DFT results

crystal, space group, case, method, remark, result, observed
tetragonal Ni₂YSiGe, P4/nmm, superlattice period 1 + 1, r²SCAN+rVV10, -, volume 15 Å³/atom, -
rhombohedral TaSeS, R3m, superlattice period 2 + 2, rev-vdW-DF2, -, volume 21 Å³/atom, -
Ga2TeSe, -, sheet, DFT-r2SCAN, doubtful, electron affinity 3.6 eV, -
tetragonal GaCr₄, I4/m, -, DFT-HSE06, -, theoretical band gap 0.0 eV, -
MgZnC2N4, R-3m, 2 + 2 superlattice, DFT-r2SCAN, -, electron effective mass 1.15 m_e, -
orthorhombic CuRb₂P, Cmcm, -, MS-B86bl, doubtful: it includes the strain energy of another functional's geometry, formation energy -0.2 eV/atom, -
GaTi₂C MAX phase, P6₃/mmc, -, DFT (LDA), -, density of states within about 0.4 eV of the Fermi level 0.401 states/eV per atom, -
Nb3Sb, Pm-3n, -, DFT-PBEsol, -, volume 18 Å³/atom, volume = 18.19 Å³/atom (diffraction)
rhombohedral GaAlZnCoSc₄, R3m, superlattice period 1 + 1, DFT-r2SCAN, doubtful: it includes the strain energy of another functional's geometry, formation energy -0.5 eV/atom, -
monoclinic Zr₂ScLaP₄, P2/m, superlattice period 1 + 1, DFT (LDA), -, density of states within about 0.4 eV of the Fermi level 0.399 states/eV per atom, -
rhombohedral ordered ScAs₀.₅Sb₀.₅, R3̄m, -, r²SCAN+rVV10, -, theoretical band gap 0.0 eV, -
HfZr3Ti3In, P-6m2, 1 + 1 superlattice, PET-OMat-S (machine-learned potential), -, formation energy 0.0 eV/atom, -